{"formula": "SnMn2Se4", "sg": "Cmmm", "case": "keeping the Mn2SnS4 lattice", "xc": "r²SCAN", "remark": "without LO-TO splitting", "highest phonon wavenumber at q = 0 (without LO–TO splitting) [1/cm]": 251}
{"formula": "YAlO3", "sg": "R-3c", "xc": "HSE", "cell volume per atom [A^3/atom]": 10.1, "expt.": "YAlO3 (P63/mmc): volume = 12.34 Å³/atom (diffraction)"}
{"formula": "PbAlFe2Mn4", "sg": "I4/mmm", "xc": "r²SCAN", "net magnetization [Bohr magnetons per atom]": 2.44}
{"formula": "monoclinic wolframite NbScO4", "case": "+2% (001) biaxial strain", "xc": "GGA-PBEsol", "total energy per atom referenced to zero strain [meV atom⁻¹]": 8.002, "mean in-plane stress σ∥ (positive = tensile) [GPa]": 5.410}
{"formula": "Au5MgAs", "sg": "P4/mmm", "xc": "MACE-MPA-0 (machine-learned potential)", "B0 [GPa]": 91}
{"formula": "IrSb", "sg": "P63/mmc", "case": "+3.6% uniaxial strain along [1-100], other dimensions held", "xc": "r²SCAN", "remark": "without LO-TO splitting", "highest phonon wavenumber at q = 0 (without LO–TO splitting) [1/cm]": 172}
{"formula": "Zn2GeSiN4", "sg": "I-42m", "xc": "evGW0@r²SCAN", "computed energy gap [eV]": 3.54}
{"formula": "CuAuCaSi2", "sg": "F222", "xc": "HSE", "cell volume per atom [A^3/atom]": 17.6}
{"formula": "V2RbCsN4", "sg": "F-43m", "xc": "PBEsol+SOC", "electron effective mass m* [m0]": 0.21}
{"formula": "Y2Zn3MgSi4", "sg": "Fmmm", "xc": "r²SCAN", "enthalpy of formation [eV per atom]": -0.37}
{"formula": "CdZn2Te3", "sg": "Cc", "case": "-0.75% biaxial strain in the (001) plane", "xc": "GGA-PBEsol", "cell volume per atom [A^3/atom]": 29.5}
{"formula": "Hg6S2TeSe3", "sg": "P1", "xc": "r²SCAN", "cell volume per atom [A^3/atom]": 29.3}
{"formula": "GaAsSSe3", "sg": "P1", "xc": "PBE0", "lowest zone-center optical phonon frequency (negative if imaginary) [1/cm]": 49.90}
{"formula": "ZrTaCN", "sg": "P63mc", "xc": "HSE", "enthalpy of formation [eV per atom]": -1.15}
{"formula": "In3NPAs", "sg": "Cm", "xc": "PET-MAD-S 1.6 (machine-learned potential)", "highest Γ-point phonon frequency of the simulation cell [1/cm]": 507.3}
{"formula": "AlGaN2", "sg": "R3m", "case": "-0.5% strain applied along the [11-20] axis", "xc": "PET-OMat-S (machine-learned potential)", "total energy per atom referenced to zero strain [meV atom⁻¹]": 0.233, "uniaxial tensile stress (negative in compression) [GPa]": -1.424}
{"formula": "CsRb2NbSe3Te", "sg": "Cm", "case": "+1% uniaxial strain along [010]", "xc": "GGA-PBEsol", "lowest zone-center optical phonon frequency (negative if imaginary) [1/cm]": 31.08}
{"formula": "ScAuAg", "sg": "I4mm", "xc": "PET-MAD-S 1.6 (machine-learned potential)", "modulus of rigidity (Hill average) [GPa]": 42.85, "aggregate Young's modulus Y (VRH) [GPa]": 112.7, "C11 [GPa]": 129.3, "C12 [GPa]": 97.92, "C13 [GPa]": 69.11, "C33 [GPa]": 186.4}
{"formula": "ScAl2N3", "sg": "I-4m2", "case": "+2% uniaxial strain along [001]", "xc": "GGA-PBEsol", "computed Eg (direct) [eV]": 2.355}
{"formula": "GaCsS2", "sg": "R-3m", "xc": "r²SCAN+rVV10", "computed energy gap [eV]": 1.91}
{"formula": "Ga4Co3Mn", "sg": "P4/mmm", "xc": "LDA (VWN)", "net magnetization [Bohr magnetons per atom]": 0.29}
{"formula": "AgInCl4", "sg": "I-4", "xc": "LDA", "C33 [GPa]": 19.63, "C44 [GPa]": 5.33, "Poisson's ratio (Voigt–Reuss–Hill average)": 0.403, "polycrystalline longitudinal sound velocity [km/s]": 2.400, "shear sound speed (polycrystalline) [km/s]": 0.967, "θD from the mean sound velocity [K]": 111.1}
{"formula": "TaHf2S2Se4", "sg": "P3m1", "xc": "MS1", "computed energy gap [eV]": 0.00}
{"formula": "Al3NiNb2", "sg": "P63/mmc", "xc": "GGA-PBEsol", "C33 [GPa]": 313.2, "C44 [GPa]": 112.0, "Poisson's ratio (Voigt–Reuss–Hill average)": 0.225, "polycrystalline longitudinal sound velocity [km/s]": 7.188, "shear sound speed (polycrystalline) [km/s]": 4.284, "θD from the mean sound velocity [K]": 577.8}